DFT results

L10 MnNi | LDA | ΔEf 0.19 eV atom⁻¹
Al1 N1 Ta1 Ti1 in P-6m2 | HSE06 | ΔEf -1.02 eV atom⁻¹
Cs1 Ir1 S2 in P63/mmc | SOGGA11 | ΔEf -0.29 eV atom⁻¹
BaMg2PtAu in I4mm | r2SCAN | ΔEf -0.74 eV atom⁻¹
Os2 S5 in C2/m | MACE-MPA-0 (machine-learned potential) | ΔEf 0.05 eV atom⁻¹
InGaAl2P4 in P-42m | OFR2 | ΔEf -0.51 eV atom⁻¹
InAl7N5P3 in Pm | PBEsol | ΔEf -0.70 eV atom⁻¹
Al2 Ge2 Mg1 Sr1 in P-3m1 | PBEsol | ΔEf -0.31 eV atom⁻¹
Mg1 Se2 Sn1 in P63mc | vdW-DF2 | ΔEf -0.88 eV atom⁻¹
Au1 Mg1 Zn1 in Pm | PET-MAD-S 1.6 (machine-learned potential) | ΔEf -0.35 eV atom⁻¹
Sr3CaF8 in I4/mmm | PBEsol | ΔEf -3.95 eV atom⁻¹
Al1 Cu1 Nb1 Ni1 in P-6m2 | PBEsol | ΔEf -0.29 eV atom⁻¹
Ag1 In1 Sn1 in Cm | OFR2 (remark: doubtful: it includes the strain energy of another functional's geometry) | ΔEf 0.09 eV atom⁻¹
Al3 In4 P4 Sb3 in R3m | r2SCAN | ΔEf -0.33 eV atom⁻¹
Au1 Hf1 Sc2 in P4/mmm | HSE06 | ΔEf -0.38 eV atom⁻¹
CoAgNi4Ga2 in I4/mmm | SevenNet-0 (machine-learned potential) | ΔEf -0.12 eV atom⁻¹
beta-SrSi2 in I41/amd | PBEsol+D3(BJ) (remark: doubtful: it includes the strain energy of another functional's geometry) | ΔEf -0.49 eV atom⁻¹; vs lab value: formation enthalpy -120.9 kJ/mol (298 K, Knudsen effusion mass spectrometry and weight loss)
Pb2SnCl6 in R-3m | r2SCAN (remark: doubtful: it includes the strain energy of another functional's geometry) | ΔEf -1.24 eV atom⁻¹
Ca1 La2 Mg3 in P4/mmm | MACE-MPA-0 (machine-learned potential) | ΔEf -0.10 eV atom⁻¹
Co1 In1 Ni1 Sc1 in F-43m | GAM | ΔEf -0.27 eV atom⁻¹
Ga2Te2Se in Cm | PET-OMAD-S+D3(BJ) (machine-learned potential) | ΔEf -0.25 eV atom⁻¹
Ca1 K2 O7 Ta2 in I4/mmm | LDA (remark: doubtful: it includes the strain energy of another functional's geometry) | ΔEf -3.08 eV atom⁻¹
As2 Co2 Hf1 Zr1 in P-4m2 | r2SCAN+rVV10 | ΔEf -0.88 eV atom⁻¹
HgZn5Se6 in C222 | LDA (remark: doubtful: it includes the strain energy of another functional's geometry) | ΔEf -0.57 eV atom⁻¹
BaTiN2 in P4/nmm | r2SCAN+rVV10 | ΔEf -1.60 eV atom⁻¹
Hf2 Ni1 S4 in Cm | MACE-MPA-0+D3(BJ) (machine-learned potential) | ΔEf -1.50 eV atom⁻¹
Ir1 P1 Te1 in P213 | SOGGA11 | ΔEf -0.66 eV atom⁻¹
Cu2 Pt1 Rh1 Te8 in C2/m | WC | ΔEf -0.14 eV atom⁻¹
ZrTiCu in P4/nmm | r2SCAN-L | ΔEf -0.11 eV atom⁻¹
La1 Li2 Na1 P2 in P-3m1 | HSE06 | ΔEf -1.06 eV atom⁻¹
Pt1 V1 in Pm-3m | PBEsol | ΔEf -0.20 eV atom⁻¹
AlPSe4 in I-4 | PBEsol | ΔEf -0.35 eV atom⁻¹